Computed values

With PBEsol, we obtain for a (100)-oriented surface of Pd2Si (P4/nmm, no. 129) (t_film = 7.4 Å) an E_vac − E_F of 4.63 eV. Experiment gives Pd2Si (P-62m) a work function of 5.1 eV (approximate mid-value of reported values).

With BLYP, we obtain for Au6CuInSn8 (P-3m1, no. 164) (remark: doubtful) a DOS within ~0.4 eV of E_F of 0.354 states/eV per atom.

With TASK, we obtain for ordered HgSe0.5Te0.5 (Pmn2_1, no. 31) a computed bandgap energy of 0.00 eV.

Calculations on a nanosheet of PtSSe (P-3m1, no. 164) (1L nanosheet) with BEEF-vdW (remark: doubtful) yield an E_vac − E_VBM of 6.72 eV.

With r2SCAN+D3(BJ), we obtain for Mo2Se3Te (P-1) a formation energy of -0.56 eV per atom.

With DD-RSH-CAM, we obtain for HfTi3Si2C6 (P3m1, no. 156) a computed widest gap in the density of states around E_F of 1.445 eV and a computed HOMO-LUMO gap of 1.445 eV.

Calculations on the (100) surface of NbW2Mo4 (Fmmm) (7.9 Å film) with r²SCAN yield a mean nearest-neighbour (NN) spacing of 2.544 angstrom, a distance between the top and bottom atomic planes of the slab of 6.303 angstrom and a minimum interatomic distance of 2.426 angstrom.

With r2SCAN+D3(BJ), we obtain for the (111) surface of IrPt3 (Pm-3m) (13.5 Å film) a surface energy per unit area of 2.41 J/m^2.

With rVV10, we obtain for neutral hydrogen in an interstitial position (H_i) in CdSnS2 (P4/mmm, no. 123) (32-atom supercell, referenced to the pure elements) a defect formation enthalpy ΔH_f of 1.18 eV.

With HSE06, we obtain for substitutional cadmium on the niobium site (Cd_Nb) in D022 NbPd3 (1 of 9 replaced) a substitution energy of 0.44 eV.

Calculations on ScPdIn2 (Cmcm, no. 63) with PBEsol yield a lowest Γ-point phonon frequency excluding acoustic modes (imaginary reported as negative) of 69.36 cm⁻¹.

With r2SCAN-L, we obtain for a nanosheet of HfTiSe2Te2 (Cm, no. 8) (1L nanosheet) (remark: doubtful: it includes the strain energy of another functional's geometry) a formation energy of -1.09 eV per atom.

Calculations on the (100) surface of RbAuS2 (Cmcm) (5.7 Å film) with r²SCAN yield a surface energy per unit area of 0.17 J/m^2.

Calculations on a neutral aluminum vacancy (V_Al) (site 3 of 6) in ordered AlAs0.5Sb0.5 (Pm, no. 6) (24-atom supercell, referenced to the pure elements) with revTPSS (remark: doubtful: it includes the strain energy of another functional's geometry) yield a defect formation enthalpy ΔH_f of 2.26 eV.

Calculations on a sheet of NbW2S4Te2 (Cm) (1 layer) with rev-vdW-DF2 yield a DOS within ~0.2 eV of E_F of 0.381 states/eV per atom.

With PET-OMat-S (machine-learned potential), we obtain for LiNd2O3H (Immm) an average volume per atom of 11.8 Å3/atom.

Calculations on a (100)-oriented surface of PbSbO2I (Cmcm, no. 63) (t_film = 11.5 Å) with r²SCAN yield an E_vac − E_CBM of 4.53 eV.

With vdW-DF2, we obtain for substitutional cadmium on the gallium site (Cd_Ga) in Ba2InGaO5 (Ima2, no. 46) (1 of 4 replaced) (remark: doubtful: it includes the strain energy of another functional's geometry) a substitution energy of 3.44 eV.

Calculations on a neutral Au vacancy in Zr3Pt2AuAl3 (P31m) (54-atom cell) with HSE06 yield a DOS within ~0.4 eV of E_F of 0.438 states/eV per atom.

With HSE06, we obtain for scheelite-type KRuO4 a maximum local spin moment of 0.446 μB. When it is measured, the ordered moment is 0.57 μB (for Ru, 3.5 K, neutron powder diffraction).

Calculations on Sc6NiZn5 (Cmmm, no. 65) with PBEsol yield a θ_D from elastic constants of 377.6 K.

Calculations on substitutional chlorine on the phosphorus site (Cl_P) in Sc2HfP2 (P4/mbm, no. 127) (1 of 16 replaced) with PBEsol yield a DOS within ~0.4 eV of E_F of 0.698 states/eV per atom.

With PBEsol, we obtain for Cr2InCl6 (P-31m, no. 162) a transverse sound velocity v_t of the polycrystalline aggregate of 1.469 km s⁻¹ and a θ_D from elastic constants of 167.6 K.

Calculations on a (111)-oriented surface of L12 Ag3In (t_film = 7.2 Å) with sX-LDA (remark: doubtful: it includes the strain energy of another functional's geometry) yield a surface energy per unit area of 0.72 J/m^2.

Calculations on a (110)-oriented surface of YScCu2 (P4/mmm, no. 123) (t_film = 4.7 Å) with PBEsol yield a surface energy per unit area of 1.24 J/m^2.

Calculations on a (10-10)-oriented surface of TiSiO4 (P6_3mc, no. 186) (t_film = 4.8 Å) with r2SCAN+rVV10 yield an E_vac − E_CBM of 5.28 eV.

Calculations on Zr3Ni2Si4 (C2/m) with r²SCAN yield an average volume per atom of 15.3 Å3/atom.

With PBEsol, we obtain for BaPt4Al4 (I4/m) a single-crystal elastic constant C33 of 241.3 GPa, a single-crystal elastic constant C44 of 20.21 GPa, a Poisson's ratio (Voigt–Reuss–Hill average) of 0.368, a polycrystalline longitudinal elastic wave velocity v_l of 4.043 km s⁻¹, a transverse sound velocity v_t of the polycrystalline aggregate of 1.846 km s⁻¹ and a θ_D from elastic constants of 230.0 K.

Calculations on the (010) surface of Ca2AlBiO6 (P21/c) (5.6 Å film) with LDA yield an E_vac − E_VBM of 5.40 eV.

With LDA, we obtain for a neutral silicon antisite on the germanium site (Si_Ge) (site 5 of 5) in ordered Ge0.625Si0.375 (Pm, no. 6) (32-atom supercell) a computed widest gap in the density of states around E_F of 0.263 eV and a computed HOMO-LUMO gap of 0.263 eV.

Calculations on YbBr2 (Pnnm, no. 58) with HSE06 (remark: doubtful: two programs disagree under PBEsol; 4f levels left out) yield a computed bandgap energy of 5.76 eV.

Calculations on a (100)-oriented surface of SrIrGe3 (I4mm, no. 107) (t_film = 8.9 Å) with r2SCAN+SOC (remark: doubtful: it includes the strain energy of another functional's geometry) yield a surface energy per unit area of 0.93 J/m^2.